According to PET-OMat-S (machine-learned potential), BN in F-43m, cubic (ε_[110] = -2.4%, uniaxial) has an average κL at 300 K of 833.2 W/m·K and a directionally averaged lattice thermal conductivity at 300 K without isotope scattering of 1715 W/m·K. Experimentally, unstrained BN (cubic, F-43m) has a thermal conductivity of 748 W/(m K) (300 K).
At the PET-MAD-S 1.6 (machine-learned potential) level, zincite (ZnO) (under biaxial strain of -2.4% in the (0001) plane) shows an average κL at 300 K of 54.07 W/m·K, an in-plane (⊥ c) lattice thermal conductivity at 300 K of 47.93 W/m·K, a c-axis phonon thermal conductivity κph at T = 300 K of 66.36 W/m·K and a directionally averaged lattice thermal conductivity at 300 K without isotope scattering of 61.55 W/m·K. As measured, unstrained ZnO (P63mc) has a thermal conductivity of 54 W/(m K) (300 K, handbook value) and a thermal conductivity of 54 W/(m K) (single crystal, along c, 300 K). As measured, unstrained ZnO (wurtzite, P63mc) has a thermal conductivity of 60 W/(m K) (in the basal plane).